| Compound | Symmetry | System | Functional | Result | observed |
|---|---|---|---|---|---|
| LiLu3Cu2S6 | P31m | - | an optimally tuned hybrid with spin-orbit coupling | calculated E_g 3.28 eV | - |
| TlAuSe (thallium gold selenide) | Cmcm | (110) face | the study of adsorption in HSE06 (starting from r²SCAN's structures) | DFT-HSE06 adsorption energy of atomic oxygen 2.20 eV; DFT-HSE06 adsorption energy of atomic sulfur 0.87 eV; E_ads(O) − E_ads(S) (HSE06) 1.33 eV | - |
| tetragonal Na3PS4 | - | - | HSE06 hybrid DFT | calculated E_g 3.44 eV | band gap = 4.05 eV (powder, UV-vis diffuse reflectance) |
| Na3AgO2 (sodium silver oxide) | Ibam | - | HSE06 hybrid DFT | calculated smallest valence-to-conduction band separation at the same k-point 2.48 eV; ρ 3.95 g/cm³; formation energy with respect to competing phases -19 meV/atom | - |
| PmCdF5 (promethium cadmium fluoride) | P-1 | - | r²SCAN+rVV10 | modulus of rigidity 47 GPa; Young's modulus 124 GPa | - |
| VIO5 | P21 | - | r²SCAN+rVV10 | B_0 31 GPa | - |
| Ta2O5 | C2/c | - | r2SCAN meta-GGA | B_0 49 GPa | - |
| ScSbO4 | Pnc2 | - | G0W0@r²SCAN | calculated E_g (G0W0) 4.84 eV | - |
| Nb5Au2 | I4/mmm | - | r2SCAN meta-GGA | cell volume per atom 17.9 A^3/atom | - |
| Ag2Te3O8 | P21/c | - | r2SCAN meta-GGA | modulus of rigidity 26 GPa; Young's modulus 61 GPa | - |
| cubic AlN | F-43m | - | RPA on RPBE's orbitals, for r²SCAN's lowest face | γ_RPA 2.51 J/m2 | - |
| MgGaF5 | P-1 | - | r2SCAN meta-GGA | cell volume per atom 11.8 A^3/atom | - |
| Sc8WN10 (scandium tungsten nitride) | C2/m | - | r2SCAN meta-GGA | net magnetic moment μ 0.00 μB/atom | - |
| MoB6O12 | R-3 | - | HSE06 hybrid DFT | calculated smallest valence-to-conduction band separation at the same k-point 4.03 eV; calculated SOC-corrected band gap 3.87 eV | - |
| Mn4Co4Rh4SnSb3 | P4mm | - | r2SCAN meta-GGA | cell volume per atom 14.4 A^3/atom | - |
| V2MoO8 | P21/m | - | r²SCAN+U | E_form -2.07 eV atom⁻¹ | - |
| intermetallic NaLi5Co8Al10 | P4mm | - | r2SCAN meta-GGA | maximum magnetic moment on an individual atom 0.75 μ_B; magnetization 0.00 T; modulus of the electron spin polarization P(E_F) 0.00 %; FM stabilisation energy against the most favourable competing order -8 meV per magnetic atom | - |
| Hf22TaNbO24N16 | Pm | - | r²SCANh | calculated SOC-corrected band gap 1.49 eV; ρ 9.04 g/cm³; formation energy with respect to competing phases 69 meV/atom | - |
| Os2MnSi (osmium manganese silicide) | Fm-3m | - | r2SCAN meta-GGA | net magnetic moment μ 0.00 μB/atom | - |
| BaSr2La9Cu6N12 | C2/m | - | r2SCAN meta-GGA | modulus of rigidity 52 GPa; Young's modulus 133 GPa | - |
| intermetallic Nb6PdZn | Pm-3 | - | r²SCAN+rVV10 | cell volume per atom 17.1 A^3/atom | - |
| Nb5O4 (niobium oxide) | I4/m | (100) face | DFT (PBEsol) | surface energy per unit area 0.99 J/m2 | - |
| BAs | R-3m | - | HSE06 hybrid DFT | calculated E_g 0.96 eV | BAs (cubic (zinc blende), F-43m): band gap = 1.82 eV (single crystal, 300 K, UV-visible absorption) |
| MgAl2O4 spinel | Fd-3m | - | r²SCAN+rVV10 | E_form -3.31 eV atom⁻¹ | formation enthalpy = -3.4053 eV/atom (spinel) |